Formula, Symmetry, System, measured, Method, Remark, Result
Na2ThF6, "P-31m, no. 162", "neutral F-site vacancy (V_F), 27-atom host supercell, chemical potentials taken from the elemental phases", -, LDA, doubtful: it includes the strain energy of another functional's geometry, formation energy 6.78 eV
Pt3SSe2Te3, "Cm, no. 8", "atomically thin sheet, 1-layer", -, rVV10, -, computed minimum direct band gap 0.971 eV
Ga2SSe2, Cc, "neutral Se vacancy (site 1 of 2), 30-atom cell", -, HSE06, -, computed maximum gap around the Fermi energy 2.342 eV; computed electronic gap between occupied and empty levels 2.342 eV
CdGePAs, "C2, no. 5", "In on the Ge site (In_Ge), 1 of 10 replaced", -, r2SCAN, -, computed maximum gap around the Fermi energy 0.635 eV; computed electronic gap between occupied and empty levels 0.000 eV
Zr3TaSi2, Fmm2, "(110) surface, 11.3 Å film", -, HSE06, -, computed band-gap energy 0.00 eV
CsMgTlCl6, "P312, no. 149", "Se on the Cl site (Se_Cl), 1 of 18 replaced", -, N12, -, total spin moment ms of the cell 1 μB; max. atomic spin moment ms 0.547 μB
Rb2LiTiCl6, P-3m1, "(10-10) surface, 6.0 Å film", -, PBEsol, -, max. atomic spin moment ms 0.818 μB
ZrGeO4, I41/amd, -, ZrGeO4 (I41/a): volume = 10.41 Å³/atom (diffraction), SevenNet-l3i5+D3(BJ) (machine-learned potential), -, cell volume per atom 12.0 Å³ per atom
Cu4Ga3AlO8, P2/m, -, -, r²SCAN0, -, computed maximum gap around the Fermi energy 3.899 eV; computed electronic gap between occupied and empty levels 3.899 eV
delta-Pd2Al3, -, "Ti on the Pd site (Ti_Pd), 1 of 18 replaced", -, HSE06, -, substitution energy 3.34 eV
CaZnTeO5, C2/c, "Cd substituting for Zn, 1 in 4", -, DD-RSH-CAM, -, computed maximum gap around the Fermi energy 5.392 eV; computed electronic gap between occupied and empty levels 5.392 eV
Au7Sb3, "P-1, no. 2", "neutral Sb-site vacancy (V_Sb) (8-fold site), 30 atoms per supercell", -, rev-vdW-DF2, -, mean density of states in a window of roughly ±0.4 eV centred on EF 0.381 states/eV per atom